First-principles data

With OFR2, we obtain for Au7Rh (Fm-3m) an atomic volume of 16.7 Å3/atom.
With CHGNet 0.3.0 (machine-learned potential), we obtain for La2YMoO6 (P1) (remark: not the ground state) an atomic volume of 16.0 Å3/atom.
With hybrid DFT (HSE06), we obtain for SrBe2P2 (I4/mmm) an atomic volume of 16.7 Å3/atom.
Calculations on Mg2SSe (P-4m2) (+2.4% uniaxial strain along [001]) with PET-MAD-S 1.6 (machine-learned potential) yield an atomic volume of 24.6 Å3/atom.
With SevenNet-0 (machine-learned potential), we obtain for SrZn2As2 (P-3m1) an atomic volume of 23.2 Å3/atom.
With PET-OMAD-S (machine-learned potential), we obtain for dititanium carbide (P-3m1) an atomic volume of 13.0 Å3/atom.
Calculations on Cs2SCl4IBr (I4mm) with DFT-PBEsol yield an atomic volume of 31.3 Å3/atom.
With rigid-ion Morse (force field), we obtain for scandia (Pbcn) an atomic volume of 11.4 Å3/atom. In the lab, Sc2O3 (Ia-3) shows a volume of 11.89 Å³/atom (296 K, diffraction).
With DFT-PBEsol, we obtain for CaMg3H4P4 (P2) an atomic volume of 17.1 Å3/atom.
With PET-OMAD-S (machine-learned potential), we obtain for MgTiAu4 (Cmmm) an atomic volume of 16.7 Å3/atom.
With HISS, we obtain for Ti2HfC3 (Immm) an atomic volume of 10.8 Å3/atom.
Calculations on Cu2ZnGeTe4 (I-4) (under biaxial strain of +1% in the (110) plane) with hybrid DFT (HSE06) yield an atomic volume of 27.9 Å3/atom.